DFT results

| Crystal | Symmetry | Case | Functional | Remark | Volume [Å³ per atom] | measured |
|---|---|---|---|---|---|---|
| Y4PdZn | P4/mmm | - | LDA | - | 23.9 | - |
| FeCr2S4 | C2/m | biaxially strained by -0.8% in the (001) plane | SevenNet-0 (machine-learned potential) | - | 13.7 | unstrained FeCr2S4 (Fd-3m): volume = 17.85 Å³/atom (diffraction) |
| CaAgZnSi2 | I-4m2 | biaxially strained by +1.5% in the (001) plane | r2SCAN | - | 18.8 | - |
| Cu2Al2Te2SeS | P1 | - | HSE06 | - | 23.7 | - |
| V5Ir | Cmmm | - | optPBE-vdW | - | 13.5 | - |
| HgGa4P4Te | R3m | - | PBEsol | - | 22.4 | - |
| RbMg4Bi3 | P4/mmm | - | r2SCAN | doubtful: two programs disagree under PBEsol | 32.8 | - |
| Y3PdAg2 | P4/mmm | at 1.5 GPa | PET-MAD-S 1.6 (machine-learned potential) | - | 22.6 | - |